With r²SCAN, we obtain for an indium-for-titanium substitution in Hf2TiSiC4 in P3m1 (1 of 4 replaced) a computed widest gap near the Fermi level of 1.038 eV and a computed gap between filled and empty levels of 0.000 eV. Calculations on the (100) surface of Ba2SnBi2 in P4/mbm (21.0 Å film) with HSE06 yield a work function of 2.98 eV. Calculations on SnGe3STeSe2 in Pm with AM05 yield a computed band gap of 0.00 eV. Calculations on a neutral silicon-site vacancy in TaVSi2As2 in P4mm (24-site supercell) with PBEsol+DMFT yield a largest lasting moment of a d shell in the paramagnet of 0.317 μB and a largest instantaneous moment of a d shell of 1.850 μB. With PBEsol, we obtain for a hafnium-for-zirconium substitution (site 1 of 2) in MgZr6Sn intermetallic in P-6m2 (1 of 18 replaced) a substitution energy of 0.15 eV. With r²SCAN+rVV10, we obtain for Mn substituting for Nb (12-fold site) in Nb3B2 in P4/mbm (2.78% Mn) a density of states within about 0.4 eV of the Fermi level of 0.297 states/eV per atom. With BEEF-vdW, we obtain for Pb substituting for Si (4-fold site) in La2Pt4AlSi3 in C222 (1 in 9) a density of states within about 0.4 eV of the Fermi level of 0.535 states/eV per atom. Calculations on the (100) surface of TaFe2Pt intermetallic in I-4m2 (5.6 Å thick film) with TASK yield a density of states within about 0.2 eV of the Fermi level of 0.867 states/eV per atom, a spin polarisation near the Fermi level of -49.41 % and a largest spin moment on one atom of 3.226 μB. Calculations on Li substituting for Mo in 2H-MoTe2 in P63/mmc (1 in 8) with optB86b-vdW+SOC (remark: doubtful: the moment doesn't fit the electron count, so bands are partly filled on this k-mesh) yield a net spin moment of the cell of 1.929 μB, a largest spin moment on one atom of 0.466 μB and a largest orbital moment on one atom, in size of 0.035 μB. Calculations on a nickel-for-gold substitution (next to 9 Au and 1 In) in Au5In intermetallic in P4/mmm (1 of 20 replaced) with PBEsol yield a substitution energy of 0.46 eV. With MS0, we obtain for the barium vanadium oxide Ba3V2O8 in R-3m (remark: doubtful: it includes the strain energy of another functional's geometry) an energy of formation of -3.07 eV per atom. Calculations on Cu2InGaSe2Te2 in C2 with HSE06 yield a shortest distance between two atoms of 2.456 Å. Calculations on Sr2AsPF2 in Pm with PET-MAD-S 1.6 (machine-learned potential) yield an energy of mixing from SrAsF and SrPF in the Cmcm structure of 12.44 meV/atom. With HSE06, we obtain for the zirconium palladium arsenide ZrPdAs in P63/mmc a computed gap between filled and empty levels of 0.037 eV. Calculations on a neutral calcium-site vacancy in Ca2Au4AgAl3 intermetallic in P-4m2 (30-atom host supercell, chemical potentials taken from the elemental phases) with r²SCAN yield a defect formation energy of 3.20 eV. With MACE-MPA-0 (machine-learned potential), we obtain for Te3SeO8 in C2 an energy of formation of -1.11 eV per atom. Calculations on a neutral germanium-site vacancy (next to 5 Ge, 2 Mo and 3 Ti) in titanium molybdenum germanide TiMo2Ge6 in C222 (36-site supercell) with r²SCAN+SOC yield a density of states within about 0.4 eV of the Fermi level of 0.389 states/eV per atom. With PBEsol, we obtain for the (110) surface of LaSc5Al4 in P4/mmm (9.5 Å film) a surface energy of 1.34 J/m². Calculations on the (010) surface of Mg2ZnSi in Amm2 (11.7 Å film) with HISS (remark: doubtful: it includes the strain energy of another functional's geometry) yield a surface energy of 0.95 J/m². With r²SCAN+rVV10, we obtain for a titanium-for-bismuth substitution in GeBi2Se4 in R-3m (1 of 8 replaced) (remark: doubtful) a lattice constant c of 38.90 Å. With r²SCAN, we obtain for a neutral Ac-on-K antisite in KAcSeTe in R3m (28-atom cell) (remark: doubtful) a net spin moment of the cell of 0.252 μB and a largest spin moment on one atom of 0.026 μB. When undoped YNbO4 (C2/c) is measured, the band gap is 4.4 eV (transmittance). With DD-r²SCANH, we obtain for an antimony-for-yttrium substitution in tetragonal YNbO4 in I41/a (1 of 8 replaced) (remark: doubtful: the cell's symmetry or starting geometry may have kept it from a lower structure) a computed widest gap near the Fermi level of 4.969 eV and a computed gap between filled and empty levels of 4.969 eV. Calculations on Si substituting for C (next to 2 Ta, 1 W and 3 Zr) in Zr3Ta2WC6 in P1 (1 in 18) with HSE06 yield a density of states within about 0.4 eV of the Fermi level of 0.226 states/eV per atom. Calculations on TiNbAl3Pt3 intermetallic in Pmm2 with r²SCAN+D3(BJ) yield a density of states within about 0.4 eV of the Fermi level of 0.586 states/eV per atom and an energy of mixing from Nb2Al3Pt3 and Ti2Al3Pt3 in the Pmmn structure of 0.770 meV/atom. Calculations on a neutral N vacancy (next to 2 Mo and 4 Ti) in Ti2Mo2N3 in I4/mmm (35-atom cell, from the pure elements) with PBEsol yield a defect formation energy of 2.77 eV. With PET-OMat-S (machine-learned potential), we obtain for a gold-for-iridium substitution in Ca4Ir intermetallic in Pm-3m (1 of 8 replaced) a substitution energy of -1.07 eV. Calculations on the (100) surface of FeCoHfSi2 in I-4m2 (5.6 Å film) with PBEsol yield a work function of 4.69 eV. Calculations on a sheet of MgPSe3 in R-3 (3 layers) with optB86b-vdW yield an ionization potential of 6.07 eV. With r²SCAN+rVV10+SOC, we obtain for a lead-for-tantalum substitution (11-fold site) in tantalum silicide Ta5Si3 in Fmmm (1 of 20 replaced) a density of states within about 0.4 eV of the Fermi level of 0.367 states/eV per atom. With mBJ, we obtain for a hydrogen-for-oxygen substitution in zircon-type LaVO4 (H doping level: 12.5%) a computed gap between filled and empty levels of 1.949 eV. With SCAN+rVV10, we obtain for a bismuth-for-molybdenum substitution in tungsten molybdenum telluride W2MoTe6 in P-6m2 (1 of 4 replaced) (remark: doubtful: the moment doesn't fit the electron count, so bands are partly filled on this k-mesh) a computed gap between filled and empty levels of 0.000 eV. Calculations on Mn6Ga5 intermetallic in P63/mmc with PBEsol yield a density of states within about 0.4 eV of the Fermi level of 0.743 states/eV per atom, a spin polarisation near the Fermi level of 20.69 % and a largest spin moment on one atom of 2.342 μB.